Computed values

WRh in P4/mmm | SevenNet-l3i5 (machine-learned potential) | volume: 15.1 Å³ per atom
orthorhombic vanadium oxydibromide (VOBr2) in Immm | r2SCAN+D3(BJ) | volume: 20.9 Å³ per atom
tetragonal Mg2STe in I-42d | DFT-PBEsol | volume: 27.4 Å³ per atom
monoclinic CdPbAsSb in Cm | PET-OMat-S (machine-learned potential) | volume: 34.3 Å³ per atom
NpO2 in Fm-3m | DFT-PBEsol | volume: 12.6 Å³ per atom [observed: volume 13.37 Å³/atom (diffraction)]
monoclinic La2Ag2O5 in C2/m | DFT-PBEsol | volume: 14.8 Å³ per atom
orthorhombic KAgF2 in Pmma | DFT-HSE06 | volume: 17.1 Å³ per atom
tetragonal Zr3Ni4Bi2Sb2 in I-42m | DFT-PBEsol | volume: 20.3 Å³ per atom
pyrite-type GeN2 | DFT-HSE06 | volume: 8.4 Å³ per atom
tetragonal ytterbium oxybromide (YbOBr) in P4/nmm | vdW-DF2 | volume: 21.5 Å³ per atom [observed: volume 19.84 Å³/atom (diffraction)]
BaAuSn3 in I4mm | PET-MAD-S 1.6 (machine-learned potential) | volume: 28.7 Å³ per atom [observed: volume 27.75 Å³/atom (293 K, diffraction)]
cubic YPdNiIn in F-43m | MACE-MPA-0 (machine-learned potential) | volume: 18.7 Å³ per atom
monoclinic SnGeSSe in P2_1/m | r2SCAN+rVV10 | volume: 24.3 Å³ per atom
Ba4Mg4PbGe3 in I4mm | DFT-r2SCAN | volume: 30.2 Å³ per atom
tetragonal CaCu2GeS4 in I-42m | DFT-r2SCAN | volume: 20.4 Å³ per atom
rhombohedral Fe3Co2Ni2 in R3m | PET-OMat-S (machine-learned potential) | volume: 11.2 Å³ per atom